Simulation summary

## Heusler Co₂NbAl
DFT-r2SCAN results
largest local moment: 1.20 μB
μ0M: 0.45 T
absolute spin polarisation at the Fermi level: 100 %
E(lowest non-FM order) − E(FM): 124 meV per magnetic atom
measured: ordered moment 0.67 μB (for Co), saturation moment per atom 0.338 μB (at 4.2 or 5 K)

## Cu2Ta2O7 (P-1)
r²SCAN+U results
remark: the magnetic order is undecided
largest local moment: 0.72 μB
μ0M: 0.08 T
E(lowest non-FM order) − E(FM): -2 meV per magnetic atom

## Fe₂Rh₅Si (P4/mmm)
DFT-r2SCAN results
largest local moment: 3.44 μB
μ0M: 0.94 T
absolute spin polarisation at the Fermi level: 25 %
E(lowest non-FM order) − E(FM): 32 meV per magnetic atom

## Ni₅Sn (C2/m)
DFT-r2SCAN results
remark: the magnetic order is undecided
largest local moment: 0.50 μB
μ0M: 0.28 T
absolute spin polarisation at the Fermi level: 61 %
E(lowest non-FM order) − E(FM): 3 meV per magnetic atom